{"formula": "cubic hafnium(IV) nitride", "xc": "PBE", "remark": "doubtful: it includes the strain energy of another functional's geometry", "formation energy [eV per atom]": -1.6}
{"formula": "wurtzite HgTe", "sg": "P63mc", "case": "on the lattice of CdTe", "xc": "LDA", "remark": "doubtful", "elastic constant C44 [GPa]": 11.48, "Poisson's ratio (Hill average)": 0.379, "longitudinal speed of sound in a polycrystal [km/s]": 2.877, "transverse speed of sound in a polycrystal [km/s]": 1.271, "elastic Debye temperature [K]": 133.0, "experiment": "unstrained HgTe (F-43m): Poisson's ratio = 0.344 (isotropic average of measured elastic constants), longitudinal speed of sound = 2.76 km/s (298 K), Debye temperature = 147.5 K (calorimetric, limit T to 0 K)"}
{"formula": "ZrN (zirconium nitride)", "sg": "P63/mmc", "case": "+0.5% axial strain in the [0001] direction", "xc": "PBEsol", "volume [Å³ per atom]": 12, "experiment": "unstrained ZrN (Fm-3m): volume = 11.99 Å³/atom (diffraction)"}
{"formula": "WGeO4", "sg": "Pnna", "case": "under biaxial strain of -1% in the (010) plane", "xc": "PBE", "energy relative to the unstrained cell [meV/atom]": 1.688, "mean in-plane stress, positive in tension [GPa]": -1.652}
{"formula": "Pb3ZrTi2O9", "sg": "Pm", "case": "-0.8% biaxial strain in the (010) plane", "xc": "PBE", "lattice constant a [Å]": 6.034, "lattice constant b [Å]": 3.972, "lattice constant c [Å]": 9.044, "density [g/cm³]": 7.410, "mean distance to the nearest neighbour [Å]": 2.020, "shortest distance from O to its first shell of neighbours [Å]": 1.747}
{"formula": "MnFe2", "sg": "C2/m", "case": "+1.5% biaxial strain in the (001) plane", "xc": "PBEsol", "longest distance from Fe to its first shell of neighbours [Å]": 2.518, "strain normal to the (001) plane [%]": -0.864}
{"formula": "GaAlAsSb", "sg": "Pmm2", "xc": "PBEsol", "volume [Å³ per atom]": 26}
{"formula": "α-tin", "sg": "Fd-3m", "xc": "WC", "volume [Å³ per atom]": 35, "experiment": "volume = 34.19 Å³/atom (diffraction)"}
{"formula": "AuGaBi2", "sg": "P4/mmm", "xc": "PET-OMAD-S (machine-learned potential)", "elastic constant C44 [GPa]": 12.93, "Poisson's ratio (Hill average)": 0.445, "longitudinal speed of sound in a polycrystal [km/s]": 2.625, "transverse speed of sound in a polycrystal [km/s]": 0.828, "elastic Debye temperature [K]": 97.49}
{"formula": "fluorite-type lead fluoride", "xc": "vdW-DF", "volume [Å³ per atom]": 19, "experiment": "volume = 18.02 Å³/atom (diffraction)"}
{"formula": "Al2B2N3As", "sg": "P3m1", "xc": "PBE+D3", "remark": "doubtful: it includes the strain energy of another functional's geometry", "formation energy [eV per atom]": -0.2}
{"formula": "RuCu9Al2", "sg": "P-3m1", "xc": "SevenNet-0 (machine-learned potential)", "volume [Å³ per atom]": 13}
{"formula": "ordered W0.25Mo0.75Se0.75S0.75Te0.5", "sg": "Pm", "xc": "PBE+D3(BJ)", "shortest distance from Mo to its first shell of neighbours [Å]": 2.400, "longest distance from Mo to its first shell of neighbours [Å]": 2.713}
{"formula": "NbMo2ReS8", "sg": "Imm2", "case": "under biaxial strain of -0.75% in the (010) plane", "xc": "PBE+D3(BJ)", "lattice constant a [Å]": 3.137, "lattice constant b [Å]": 24.24, "lattice constant c [Å]": 5.435, "density [g/cm³]": 5.845, "mean distance to the nearest neighbour [Å]": 2.394, "shortest distance from S to its first shell of neighbours [Å]": 2.385}
{"formula": "Ge2As2Te5", "sg": "P-3m1", "case": "(0001) in-plane biaxial strain of +1.6%, no out-of-plane cell relaxation", "xc": "HSE06@PBE", "calculated smallest direct gap [eV]": 0.623}
{"formula": "α-quartz SiO2", "sg": "P3221", "case": "+0.75% uniaxial strain along [0001]", "xc": "MACE-MPA-0 (machine-learned potential)", "volume [Å³ per atom]": 13, "experiment": "unstrained SiO2 (P3121): volume = 12.58 Å³/atom (diffraction)"}
{"formula": "PbS2O5", "sg": "P21/c", "case": "under biaxial strain of +1% in the (001) plane", "xc": "PET-OMat-S (machine-learned potential)", "volume [Å³ per atom]": 18}
{"formula": "SrZrO3 (strontium zirconate)", "sg": "Amm2", "xc": "PBE0@PBE", "calculated smallest direct gap [eV]": 6.364}
{"formula": "L11 PtCu", "xc": "PBEsol", "volume [Å³ per atom]": 13}
{"formula": "InGaAlAs3", "sg": "Cm", "case": "+0.5% axial strain in the [001] direction", "xc": "SevenNet-l3i5 (machine-learned potential)", "volume [Å³ per atom]": 26}
{"formula": "Zr2CN", "sg": "C2/m", "xc": "PBE", "formation energy [eV per atom]": -1.4}
{"formula": "W4S3Se5", "sg": "Pm", "xc": "PBE+D3(BJ)", "lattice constant a [Å]": 5.592, "lattice constant b [Å]": 3.229, "lattice constant c [Å]": 12.54, "density [g/cm³]": 8.994, "mean distance to the nearest neighbour [Å]": 2.461, "β of the conventional cell [°]": 90.01}
{"formula": "Hf5Nb3", "sg": "Pm", "xc": "PBEsol", "remark": "doubtful: it includes the strain energy of another functional's geometry", "formation energy [eV per atom]": 0.2}
{"formula": "rock-salt indium antimonide", "sg": "Fm-3m", "case": "-0.5% axial strain in the [111] direction", "xc": "PBEsol", "energy relative to the unstrained cell [meV/atom]": -0.026, "uniaxial stress, positive in tension [GPa]": -0.026}
{"formula": "Gd2O2S (gadolinium oxysulfide)", "sg": "I4/mmm", "xc": "r2SCAN", "net magnetic moment [μB per atom]": 2.8}
{"formula": "RbNa5S6", "sg": "Amm2", "case": "(010) in-plane biaxial strain of +3%, no out-of-plane cell relaxation", "xc": "WC", "hole mass (harmonic mean over directions) [m_e]": 1.284, "energy relative to the unstrained cell [meV/atom]": 6.777, "mean in-plane stress, positive in tension [GPa]": 1.344}
{"formula": "cadmoselite (cadmium selenide)", "xc": "r2SCAN", "lowest optical phonon at the zone centre (negative if imaginary) [cm⁻¹]": 33.93}
{"formula": "Mn2VCr3O8", "sg": "C2/m", "xc": "PBE+U", "net magnetic moment [μB per atom]": 0.1}
{"formula": "CaCu5-type lanthanum pentanickel", "sg": "P6/mmm", "case": "under biaxial strain of +0.5% in the (0001) plane", "xc": "PBEsol", "strain normal to the (0001) plane [%]": -0.375}
{"formula": "ordered In0.25Ga0.75Se0.75S0.25", "sg": "P3m1", "case": "under biaxial strain of +2% in the (0001) plane", "xc": "r²SCAN+D3(BJ)", "lattice constant a [Å]": 3.845, "lattice constant c [Å]": 15.94, "density [g/cm³]": 4.823, "mean distance to the nearest neighbour [Å]": 2.484, "shortest distance from Ga to its first shell of neighbours [Å]": 2.416, "longest distance from Ga to its first shell of neighbours [Å]": 2.614}
{"formula": "cubic calcium zirconate", "case": "at p = 1.5 GPa", "xc": "r2SCAN", "volume [Å³ per atom]": 14, "experiment": "CaZrO3 (Pm-3m) at ambient pressure: volume = 12.99 Å³/atom (diffraction)"}
{"formula": "ordered In0.25Ga0.75Te0.5Se0.5", "sg": "P3m1", "case": "+1% axial strain in the [0001] direction", "xc": "PBE+D3(BJ)", "lowest optical phonon at the zone centre (negative if imaginary) [cm⁻¹]": 18.60}